DFT results

With DFT (PBEsol), we obtain for Zr2CAs [P6_3/mmc] a shear modulus G of 82 GPa and a Young's modulus of elasticity of 214 GPa.

With HSE06, of the electrons alone, at long wavelengths, we obtain for Sr2Ta2O7 (strontium pyrotantalate) [Cmcm] a birefringence Δn of 0.068 and a refractive index n of 1.971.

With DFT (r2SCAN), we obtain for the (310) surface of NdAg8Zn4 [I4/mmm] a surface energy σ of 1.09 J m⁻².

With r2SCAN+rVV10, we obtain for beryllium cadmium tin phosphide (BeCdSn2P4) [I-4] a heat of formation of -0.21 eV/atom.

With optB86b-vdW, we obtain for Cs2Te (caesium telluride) [Pnma] a magnetization M of 0.00 μB/atom.

With PBE0, we obtain for scheelite-type CaMoO4 [I41/a] a heat of formation of -2.56 eV/atom. As measured, CaMoO4 (I41/a) has a formation enthalpy of -1546 kJ/mol (298 K, Kubaschewski's thermochemical tables).

Calculations on intermetallic Li3MgAu2 (11-20) [P-3m1] with DFT (r2SCAN) yield a work function of 3.44 eV.

With DFT (r2SCAN), we obtain for intermetallic Li3ZnAl2 [P2_1/m] a mean atomic volume of 15.0 Å^3/atom.